FePdSnGeS4 (#14)
functional: r2SCAN+rVV10
formation energy: -0.48 eV/atom

Ni2AlO4 (Fd-3m)
functional: r2SCAN
density: 5.23 g/cm³
energy above competing phases: 57 meV/atom
cohesive energy: 5.33 eV/atom
states at Fermi level: 0.52 per eV per atom

alpha-BiFeO3
functional: r2SCAN+U
volume: 12.5 Å³/atom
experiment: volume = 12.48 Å³/atom (diffraction)

HfFeRh2 (I4/mmm)
functional: r2SCAN
largest atomic moment: 3.35 μB
magnetisation: 0.76 T
size of the spin polarisation at Fermi level: 71 %
lead of parallel spins over the best other order: 49 meV per magnetic atom

GeS4 (#4)
functional: r2SCAN+rVV10
volume: 24.6 Å³/atom

Nb4Mn2FeBe6 (#166)
functional: r2SCAN
density: 6.15 g/cm³
cohesive energy: 4.71 eV/atom
states at Fermi level: 0.611 per eV per atom

RbFe4Sb12 (#204)
functional: r2SCAN
magnetic moment: 0.00 μB/atom

TiRuO4 (#14)
functional: r2SCAN+U
shear modulus: 106 GPa
Young's modulus: 278 GPa

PbMnGeO4 (#62)
functional: r2SCAN+U+rVV10
bulk modulus: 91 GPa

La2NbAg (#13)
functional: r2SCAN
volume: 28.5 Å³/atom

Cu6PdAl7Se14 (P-4m2), double counting: fixed, bands: pbesol, kelvin: 600
functional: PBEsol+DMFT at 600 K with a fixed double counting
magnetic ions' share of the states at the poorer edge of the gap by DMFT, taken as 0 if there is no gap or a wide band sets it: 0.00 %

Mg5CBi2 (#63)
functional: r2SCAN+rVV10
volume: 20.9 Å³/atom